We ran PBE+D3(BJ) on a nanosheet of NbMoS4 (C2/m, No. 12) (1-layer) and found that its heat of formation is -0.99 eV/atom.
We ran MACE-MPA-0 (machine-learned potential) on InGaScAlO6 (R3, No. 146) and found that its heat of formation is -2.59 eV/atom.
We ran r2SCAN+D4 on BiSbTe3 (R3m, No. 160) (remark: doubtful: it includes the strain energy of another functional's geometry) and found that its heat of formation is -0.19 eV/atom.
We ran SevenNet-0 (machine-learned potential) on RuPtRh2Ni2 (C2/m, No. 12) and found that its heat of formation is 0.04 eV/atom.
When a nanosheet of TaTe2 (P63mc, No. 186) (1-layer) is calculated with PET-OMAD-S (machine-learned potential) (remark: doubtful: it includes the strain energy of another functional's geometry), the heat of formation is -0.33 eV/atom.
We ran r2SCAN on Al5As4Sb (R3m, No. 160) (remark: doubtful: it includes the strain energy of another functional's geometry) and found that its heat of formation is -0.53 eV/atom.
When LaThW2B8 (Amm2, No. 38) is calculated with PBEsol, the heat of formation is -0.54 eV/atom.
When Nb2AsP (Pmm2) is calculated with PBEsol, the heat of formation is -0.92 eV/atom.
We ran PET-OMat-S (machine-learned potential) on Heusler FeCo2In (Fm-3m) and found that its heat of formation is 0.07 eV/atom.
When Cd3SeTe2 (Imm2, No. 44) is calculated with LDA (remark: doubtful: it includes the strain energy of another functional's geometry), the heat of formation is -0.39 eV/atom.
We ran PBE+D3 on In3Al2As5 (Imm2, No. 44) (remark: doubtful: it includes the strain energy of another functional's geometry) and found that its heat of formation is -0.35 eV/atom.
We ran PBEsol on B2 PdCu (Pm-3m, No. 221) and found that its heat of formation is -0.11 eV/atom. Measurements on PdCu (Pm-3m) find a formation enthalpy of -25.3 kJ/mol.
We ran LAK on VSn2MoO8 (Imm2, No. 44) (remark: doubtful: it includes the strain energy of another functional's geometry) and found that its heat of formation is -2.23 eV/atom.
When Pb2Si2Ge3C (Fmm2, No. 42) is calculated with optB88-vdW (remark: doubtful: it includes the strain energy of another functional's geometry), the heat of formation is 0.43 eV/atom.
When MnNbAs2 (P-3m1, No. 164) is calculated with PBEsol, the heat of formation is -0.45 eV/atom.
We ran PW91 on GeSn2N4 (R3m, No. 160) (remark: doubtful: it includes the strain energy of another functional's geometry) and found that its heat of formation is 0.15 eV/atom.
When Ga3Sn (Cm) is calculated with PBE, the heat of formation is 0.04 eV/atom.
When Ag3Pt (Pm-3m, No. 221) is calculated with LDA, the heat of formation is 0.02 eV/atom.
We ran PBE on TiB (Pnma, No. 62) (remark: doubtful: it includes the strain energy of another functional's geometry) and found that its heat of formation is -0.82 eV/atom. In experiments on it, the formation enthalpy is -160.2 kJ/mol, or -0.8302 eV/atom (orthorhombic, 298 K).
When Li4AgCuSb2 (R3m) is calculated with vdW-DF-C09 (remark: doubtful: it includes the strain energy of another functional's geometry), the heat of formation is -0.41 eV/atom.
We ran PBE+D3 on In2Al3As2P3 (Cm) (remark: doubtful: it includes the strain energy of another functional's geometry) and found that its heat of formation is -0.43 eV/atom.
We ran optB88-vdW on a sheet of SnPtSe4 (P2/m) (1 layer) (remark: doubtful: it includes the strain energy of another functional's geometry) and found that its heat of formation is -0.27 eV/atom.
We ran r2SCAN+D3(BJ) on a nanosheet of Sn3Se5S (R3, No. 146) (1-layer) (remark: doubtful: it includes the strain energy of another functional's geometry) and found that its heat of formation is -0.40 eV/atom.
When Li2Ga (Cmcm, No. 63) is calculated with PBEsol+D3(BJ), the heat of formation is -0.35 eV/atom. Experiment gives it a formation enthalpy of -73.8 kJ/mol (by direct reaction calorimetry).
We ran MACE-MPA-0 (machine-learned potential) on Ga4AlSb5 (Imm2, No. 44) and found that its heat of formation is -0.17 eV/atom.
When a nanosheet of HfSnSe2Te2 (Pm, No. 6) (1-layer) is calculated with rev-vdW-DF2, the heat of formation is -0.53 eV/atom.
We ran PBEsol on rock-salt NaBr and found that its heat of formation is -1.68 eV/atom. In experiments on it, the formation enthalpy is -360.19 kJ/mol (298 K).
When Rb2AgBiBr6 (P4/mmm, No. 123) is calculated with PET-OMAD-S (machine-learned potential), the heat of formation is -1.15 eV/atom.
We ran PBE on SnPbSi2Ge4 (I-4, No. 82) and found that its heat of formation is 0.11 eV/atom.
When SnGeSi4O12 (C2, No. 5) is calculated with MACE-MPA-0 (machine-learned potential), the heat of formation is -2.52 eV/atom.
When K2PdF4 (I4/mmm, No. 139) is calculated with revPBE, the heat of formation is -2.13 eV/atom.
We ran vdW-DF-cx on Ge2Sb2Te5 (Cm, No. 8) (remark: doubtful: it includes the strain energy of another functional's geometry) and found that its heat of formation is -0.08 eV/atom. When Ge2Sb2Te5 (layered tetradymite-like, P-3m1) is measured, the formation enthalpy is -96.16 kJ/mol, or -0.1107 eV/atom (298 K, silver-saturated, extrapolated from 455-505 K, EMF of galvanic cells).